{"compound": "zinc-blende AsGa", "space_group": "#216", "system": "-3% biaxial strain in the (111) plane", "experiment": "unstrained AsGa (zinc blende, F-43m): electron mass 0.067 m_e (literature value)", "method": "r2SCAN+rVV10", "remark": "doubtful", "me* [m₀]": 0.07}
{"compound": "fluorite CdF2", "system": "+2.4% biaxial strain in the (001) plane, other dimensions held", "experiment": "unstrained CdF2 (Fm-3m): electron mass 0.4 m_e", "method": "MS2", "me* [m₀]": 0.38}
{"compound": "Ba2IP", "space_group": "#166", "method": "GLLB-SC", "me* [m₀]": 0.48}
{"compound": "cubic perovskite KO3Ta", "experiment": "electron mass 0.8 m_e (perovskite, density-of-states, Seebeck coefficient)", "method": "DFT (PBE)", "me* [m₀]": 0.40}
{"compound": "GaBP2", "space_group": "P-4m2", "method": "DFT-LDA", "remark": "doubtful: the gap is so narrow that the bands may be inverted", "me* [m₀]": 0.32}
{"compound": "Al2AsP", "space_group": "#122", "method": "DFT-LDA", "remark": "doubtful", "me* [m₀]": 0.31}
{"compound": "CuAu-I AlAs2Ga", "system": "+1.6% uniaxial strain along [001]", "method": "DFT (PBEsol)", "remark": "doubtful", "me* [m₀]": 0.07}
{"compound": "alpha-Li3Sb", "method": "BLYP+D3(BJ)", "me* [m₀]": 0.28}
{"compound": "CNNaO", "space_group": "#160", "system": "at 2.5 GPa", "method": "PW91", "me* [m₀]": 0.64}
{"compound": "CSi", "space_group": "#156", "system": "at 7.5 GPa", "experiment": "CSi (phase not stated) at ambient pressure: electron mass 0.6 m_e", "method": "DFT (PBE)", "me* [m₀]": 0.35}
{"compound": "w-AlN", "system": "+2% biaxial strain in the (0001) plane", "method": "DFT (PBEsol)", "me* [m₀]": 0.29}
{"compound": "cubic diamond (C)", "system": "-0.8% uniaxial strain along [001]", "experiment": "unstrained C (diamond, Fd-3m): electron mass 0.386 m_e (single crystal, conductivity, time-resolved cyclotron resonance)", "method": "DFT (PBEsol)", "me* [m₀]": 0.40}
{"compound": "AuCs", "space_group": "#221", "method": "RPBE+D3", "me* [m₀]": 0.31}
{"compound": "Br3IRb4", "space_group": "#221", "method": "DFT (PBEsol)", "me* [m₀]": 0.36}
{"compound": "Li3Na5Te4", "space_group": "#215", "method": "PBEsol+D3(BJ)", "me* [m₀]": 0.23}
{"compound": "Al3AsP2", "space_group": "#156", "method": "r2SCAN meta-GGA", "me* [m₀]": 0.32}